Simulation summary

Q: What does DFT-r2SCAN give for SnY<sub>2</sub>F<sub>8</sub> [C2/m, #12]?
A: The volume is 13.0 Å³/atom.

Q: What does r2SCAN+rVV10 give for PuCu<sub>2</sub>K<sub>2</sub>Te<sub>4</sub> [C2/m, #12]?
A: The volume is 29.6 Å³/atom.

Q: What does DFT-r2SCAN give for Ba4PdIn [P21/m]?
A: The volume is 41.4 Å³/atom.

Task: estimate the DFT-r2SCAN result for TiNbFe2 [P4/mmm].
Answer: volume 14.1 Å³/atom

Q: What does DFT-r2SCAN give for FeNb4Se8 [P63/mmc]?
A: The volume is 20.9 Å³/atom.

Task: estimate the DFT-r2SCAN result for ordered Cs<sub>0.5</sub>Rb<sub>0.5</sub>AuHg [P-3m1, #164].
Answer: volume 34.0 Å³/atom

Task: estimate the r2SCAN+rVV10 result for Tl2TiBr5Cl [I4mm].
Answer: volume 29.0 Å³/atom

Q: What does r2SCAN+rVV10 give for C<sub>13</sub>H<sub>17</sub>Cl<sub>2</sub>N<sub>5</sub>O<sub>2</sub>Pt [P-1, #2]?
A: The volume is 10.3 Å³/atom.
Measurements on it find a volume of 11.02 Å³/atom (301 K, diffraction).